Within r2SCAN meta-GGA, Cu8PtNi in #83 (+0.8% equibiaxial strain in (001)) is found to have a volume of 11.8 Å³/atom.
When unstrained LaInO3 (Pnma) is measured, the volume is 13.97 Å³/atom (295 K, diffraction). lanthanum indate in #194 (uniaxial strain ∥ [11-20]: -1%) was studied in r²SCAN+SOC, where its volume equals 15.7 Å³/atom.
Within r2SCAN meta-GGA, ScIn2GaN4 in Pmm2 is found to have a volume of 11.6 Å³/atom.
Experiment gives Mg3BN3 (P63/mmc) at ambient pressure a volume of 12.46 Å³/atom (diffraction). Within DFT (PBEsol), Mg3BN3 in P63/m (at 6 GPa) is found to have a volume of 9.7 Å³/atom.
Within r²SCAN+rVV10, NbBiPb2O6 in #123 is found to have a volume of 15.0 Å³/atom.
Measurements on Au5Ba (P6/mmm) find a volume of 21.23 Å³/atom (diffraction). Within HSE12s, Au5Ba in #216 is found to have a volume of 21.7 Å³/atom.
Within PET-OMat-S (machine-learned potential), ordered Mg0.25Cd0.75S0.5Se0.5 in #160 (under an applied pressure of 3 GPa) is found to have a volume of 25.8 Å³/atom.
Within r²SCAN+D4, BiIn4N3 in #215 is found to have a volume of 19.9 Å³/atom.
NiZr3O in #63 was studied in PET-OMAD-S (machine-learned potential), where its volume equals 15.6 Å³/atom.
Within PET-OMAD-S (machine-learned potential), In4NSbAs2 in Pm is found to have a volume of 25.8 Å³/atom.
Within PET-OMat-S (machine-learned potential), Nb2VCN2 in Amm2 is found to have a volume of 10.5 Å³/atom.
AgPd3Hf2 in #99 (uniaxial strain ∥ [001]: -0.5%) was studied in HSEsol+SOC, where its volume equals 16.7 Å³/atom.
Within MACE-MPA-0 (machine-learned potential), Hf2Ti2P in P-3m1 is found to have a volume of 19.2 Å³/atom.
RhIrBaB2 in #22 was studied in DFT (PBEsol) (remark: doubtful: it relaxed to a cell whose proportions differ from the given one's by over 8%), where its volume equals 17.1 Å³/atom.
As measured, unstrained Cu2ZnSnSe4 (I-42m) has a volume of 22.93 Å³/atom (diffraction). stannite CZTSe (+2% equibiaxial strain in (110)) was studied in DFT-LDA, where its volume equals 22.5 Å³/atom.
As measured, unstrained YSi2 (P6/mmm) has a volume of 17.53 Å³/atom (diffraction). Within r²SCAN+SOC, ThSi2-type YSi2 in I41/amd (+3% biaxial strain in the (110) plane) is found to have a volume of 20.0 Å³/atom.
Within r2SCAN meta-GGA, BaSr in Pmmn is found to have a volume of 61.3 Å³/atom.
Au6PdAg in #139 was studied in r2SCAN meta-GGA, where its volume equals 17.1 Å³/atom.
Within DFT (PBEsol), Sn2Ge4Se2TeS3 in #8 is found to have a volume of 22.8 Å³/atom.
Within AM05, LiAg2Si in Fm-3m is found to have a volume of 14.7 Å³/atom.
Zn2AgLa in #216 was studied in r2SCAN meta-GGA, where its volume equals 21.1 Å³/atom.
In2Sb2S3Se3 in R3m was studied in HSE06+D3(BJ), where its volume equals 23.6 Å³/atom.
HfNb3Si2C6 in P3m1 was studied in MACE-MPA-0 (machine-learned potential), where its volume equals 13.5 Å³/atom.
Within r2SCAN meta-GGA, Ga5N2As3 in #160 (under an applied pressure of 6 GPa) is found to have a volume of 16.9 Å³/atom.